First-principles data

According to optB86b-vdW, Ca8SnN2 [Immm] has a formation energy from the elements of -0.68 eV atom⁻¹.

At the DFT (r2SCAN) level, hexagonal Ca1 Y3 [P$\bar{6}$m2, No. 187] shows a compression modulus of 33 GPa.

According to r²SCAN, against HSE06's band edges, Ca on Y's site in Y2Mo4O15 [P21/c] has an acceptor level above the VBM of 1.25 eV and a deepest defect transition level, from the nearer of the VBM and CBM of 1.25 eV.

At the hybrid DFT (HSE06) level, trigonal B1 Ca18 Ga17 S27 Se18 [P3m1, No. 156] shows a theoretical E$_{gap}$ of 1.85 eV.

At the DFT (r2SCAN) level, AlGeO3 [P-31m] shows a V/N of 11.7 Å3/atom.

According to DFT (r2SCAN), monoclinic La1 Nb7 O12 [P2$_1$/c, No. 14] has a compression modulus of 181 GPa.

According to r²SCAN+rVV10, tetragonal Ba1 F1 Sb1 Zn1 [P4/nmm, No. 129] has a theoretical E$_{gap}$ of 0.00 eV.

According to DFT (r2SCAN), orthorhombic Ge1 O6 Ti2(011) [Ibam, No. 72] has a surface energy per unit area of 0.64 J/m2.

According to DFT (r2SCAN), triclinic In5 Sb3 Sn1 Te1 [P1, No. 1] has a formation energy E$_f$ of the most favorable swap defect between two different elements of 0.07 eV.

According to HSE06 with spin-orbit coupling where it matters, averaged at 300 K, over all directions, monoclinic Ag1 Ga1 Mg1 Se3 [Cm, No. 8] has a direction-averaged hole mass from HSE06 of 0.78 m₀.

According to DFT (r2SCAN), h-ZrRuP [P-62m] has a compression modulus of 223 GPa.

According to RPBE, orthorhombic Cu1 Pr3 Si2 [Pnma, No. 62] (compare: elements) (remark: 4f levels left out) has a volume V from the Hammer–Hansen–Nørskov functional (RPBE) of 25.98 Å3/atom and an E$_{form}$ (GGA-RPBE) of -0.554 eV atom⁻¹.

At the RPBE level, the (10-12) surface of Mn2Co3Al [P-3m1] (slab: large) shows a DFT-RPBE adsorption energy E$_{ads}$ of N of -1.20 eV, a DFT-RPBE adsorption energy E$_{ads}$ of O of -1.04 eV and a ΔE_N* − ΔE_O* (RPBE) of -0.169 eV.

At the hybrid DFT (HSE06) level, spinel magnesium gallate [Fd$\bar{3}$m, No. 227] shows a theoretical E$_{gap}$ of 5.15 eV.

According to DFT (r2SCAN), a neutral O monovacancy in C-type dysprosia (oxygen-rich environment) has a formation energy of 7.09 eV.

At the r²SCAN+rVV10 level, trigonal In1 Te4 Zr2 [P$\bar{3}$m1, No. 164] shows a theoretical E$_{gap}$ of 0.00 eV.

At the r²SCAN for the defects, against the other code's G0W0 band edges level, rhombohedral B2 Ca1 O6 Sn1 [R$\bar{3}$, No. 148] shows a p-type Fermi-level pinning energy relative to the G₀W₀ valence band maximum of 2.13 eV and an n-type pinning energy below the G0W0 conduction band minimum of 1.13 eV.

According to DFT (r2SCAN), rhombohedral barium orthoborate(0001) [R$\bar{3}$c, No. 167] has an E$_{ads}$(H$_2$O) on a metal or metalloid ion of -1.01 eV, an E$_{ads}$(CO) on a metal or metalloid ion of -0.22 eV and an E$_{ads}$(CO) − E$_{ads}$(H$_2$O) on a metal or metalloid ion of 0.79 eV.

According to HSE06+D3, tetragonal Cd4 S1 Se2 Te1 [I$\bar{4}$2m, No. 121] has a theoretical E$_g$^dir of 1.63 eV, a theoretical electronic band gap E$_g$ with SOC included of 1.49 eV, a mass per unit volume of 5.65 g/cm3 and a signed distance to the hull of all other phases (positive above) of 10 meV/atom.

At the DFT (r2SCAN) level, beta-zirconium molybdate shows a compression modulus of 103 GPa. Measurements on ZrMo2O8 (α, P-31c) find a bulk modulus of 17 GPa.

At the DFT (r2SCAN) level, tetragonal Cd1 Hg2 [I4/mmm, No. 139] shows a compression modulus of 40 GPa.

At the DFT (r2SCAN) level, rhombohedral C2 Nb1 Ta2 [R$\bar{3}$m, No. 166] shows a V/N of 12.8 Å3/atom.

At the hybrid DFT (HSE06) level, orthorhombic barium dititanate [Pnma, No. 62] shows a theoretical E$_g$^dir of 4.87 eV, a theoretical electronic band gap E$_g$ with SOC included of 4.70 eV, a mass per unit volume of 4.71 g/cm3 and a signed distance to the hull of all other phases (positive above) of -14 meV/atom. Measurements on BaTi2O5 (C2) find a band gap of 3.4 eV (single crystal, optical absorption edge). Measurements on BaTi2O5 (monoclinic, C2) find a density of 5.2 g/cm³ (single crystal).

At the DFT (r2SCAN) level, trigonal As3 O8 Tl1 [P$\bar{3}$, No. 147] shows a STH level depth of 2.05 eV, a hole self-trapping energy of 0.90 eV and a STH level depth on oxygen of 0.00 eV.

At the DFT (r2SCAN) level, MnInAlSe4 [I-4] shows a mass per unit volume of 4.50 g/cm3, a signed distance to the hull of all other phases (positive above) of -3 meV/atom and an E$_{coh}$ per atom of 3.66 eV atom⁻¹.

According to the study of a defect (r²SCAN, against HSE06's band edges, with one trapped carrier's self-interaction removed), the Mg interstitial in layered perovskite lanthanum dititanate [P2$_1$, No. 4] has a mid-gap defect formation energy in the most favourable chemical-potential limit of -2.02 eV and an energy to form the interstitial from its elemental reservoir at a mid-gap Fermi level of -3.49 eV.

According to r²SCAN+rVV10, without spin-orbit coupling, averaged at 300 K, over all directions, Zn3TeS2 [Cc] has a direction-averaged hole mass of 0.64 m₀.

According to r²SCAN+rVV10, a neutral Ga vacancy in CuGa5Se8 [P-42m] (remark: unsure) has a change in total cell magnetization due to one vacancy of 0.00 Bohr magnetons.

According to DFT (r2SCAN), orthorhombic O1 Si1 Zr3(132) [Cmcm, No. 63] has a workfunction of 3.45 eV.

At the DFT (r2SCAN) level, orthorhombic Cu2 Ga3 Sm3 [Cmcm, No. 63] (remark: 4f moments left out) shows a net magnetic moment μ of 0.00 Bohr magnetons per atom.

According to DFT (r2SCAN), the (221) surface of VMn [Pm-3m] has a surface energy per unit area of 2.52 J/m2.

According to DFT (r2SCAN), monoclinic F5 Sc1 Sr1 [C2/c, No. 15] has a V/N of 12.2 Å3/atom.